r²SCAN+rVV10 gives K2GeTe3 (space group C2/m, no. 12) a formation enthalpy of -0.72 eV/atom.

r2SCAN gives HfZr2N3 (space group R-3m) a formation enthalpy of -1.94 eV/atom.

r2SCAN gives MgTl (space group R-3m) a formation enthalpy of -0.04 eV/atom. When MgTl (Pm-3m) is measured, the formation enthalpy is -12 kcal/mol (298 K).

HSE06+D3 gives potassium palladium bromide (K2PdBr4) (space group P4/mmm, no. 123) a formation enthalpy of -1.33 eV/atom. In experiments on it, the formation enthalpy is -938.1 kJ/mol (298.15 K, National Bureau of Standards selected thermochemical value).

r2SCAN gives intermetallic Yb2Pb (space group P63/mmc, no. 194) a formation enthalpy of -0.64 eV/atom. Experimentally, Yb2Pb (Pnma) has a formation enthalpy of -201 kJ/mol (300 K, direct synthesis calorimetry).

r²SCAN+rVV10 gives PdBr2F (space group C2) a formation enthalpy of -0.67 eV/atom.

r2SCAN predicts that ScGeH (space group Cmcm, no. 63) has a formation enthalpy of -0.64 eV/atom.

r2SCAN predicts that Zr3AlC (space group Cmcm) has a formation enthalpy of -0.68 eV/atom.

r2SCAN gives strontium lanthanum platinum antimonide (SrLaPt2Sb2) (space group P63/mmc, no. 194) a formation enthalpy of -1.22 eV/atom.

r²SCAN+rVV10 predicts that mercury zinc telluride (Hg3ZnTe4) (space group I-42m, no. 121) has a formation enthalpy of -0.10 eV/atom.

r2SCAN gives lanthanum ruthenium platinum silicide (LaRuPtSi2) (space group I-4m2, no. 119) a formation enthalpy of -1.04 eV/atom.

r²SCAN+rVV10 gives Ca2RuH6 (space group Fm-3m) a formation enthalpy of -0.72 eV/atom.

r²SCAN+D3 predicts that barium gallium hydride (BaGa2H2) (space group P-3m1, no. 164) has a formation enthalpy of -0.58 eV/atom.

optB86b-vdW gives BiSCl (space group P21/m, no. 11) a formation enthalpy of -0.75 eV/atom. Experiment gives BiSCl (Pnma) a formation enthalpy of -208 kJ/mol, or -0.717 eV per atom (give or take 0.023, at 298 K, from decomposition pressures).

r2SCAN predicts that HfTaH4 (space group I41/amd) has a formation enthalpy of -0.31 eV/atom.

r2SCAN gives RbTaO2(OH)2 (space group Pmn21) a formation enthalpy of -2.17 eV/atom.

HSE06 predicts that silver cadmium bromide (AgCdBr3) (space group R3c, no. 161) has a formation enthalpy of -0.77 eV/atom.

r2SCAN predicts that thallium tin sulfide (Tl2Sn2S3) (space group C2/c, no. 15) has a formation enthalpy of -0.48 eV/atom.

r2SCAN gives intermetallic Mg2CdIn (space group P4/mmm, no. 123) a formation enthalpy of -0.11 eV/atom.

r2SCAN predicts that Li2O2 (space group Pmmn) has a formation enthalpy of -1.51 eV/atom. Experimentally, Li2O2 (hexagonal, P63/mmc) has a formation enthalpy of -632.62 kJ/mol (298 K).

r²SCAN+rVV10 gives AcNiCeKO6 (space group F-43m, no. 216) a formation enthalpy of -2.59 eV/atom.

PBE gives Ba2LaP2 (space group P-3m1) a formation enthalpy of -1.14 eV/atom.

r²SCAN+rVV10 predicts that lithium titanium oxide (Li2Ti6O13) (space group C2/m, no. 12) has a formation enthalpy of -3.20 eV/atom.

r²SCAN+rVV10 predicts that NaSi2P3 (space group Cmc21, no. 36) has a formation enthalpy of -0.28 eV/atom.

r²SCAN+D4 gives AuAsTe (space group Pca21, no. 29) a formation enthalpy of -0.03 eV/atom.

r2SCAN predicts that PrReOsB2 (space group F222) has a formation enthalpy of -0.34 eV/atom.

r2SCAN predicts that silver oxide (Ag44O15) (space group P-42m, no. 111) has a formation enthalpy of -0.10 eV/atom.

r2SCAN predicts that magnesium titanium nitride (MgTi3N4) (space group Pm-3m, no. 221) has a formation enthalpy of -1.76 eV/atom.

r²SCAN+rVV10 gives mercury vanadium oxide (Hg3V2O8) (space group P21/c, no. 14) a formation enthalpy of -1.59 eV/atom.

r2SCAN predicts that intermetallic Mg5Ga3Sn (space group Amm2, no. 38) has a formation enthalpy of -0.10 eV/atom.

r2SCAN predicts that sodium zirconium sulfide (NaZrS2) (space group R-3m, no. 166) has a formation enthalpy of -1.74 eV/atom.

r2SCAN predicts that Ra2IF3 (space group P-3m1, no. 164) has a formation enthalpy of -3.58 eV/atom.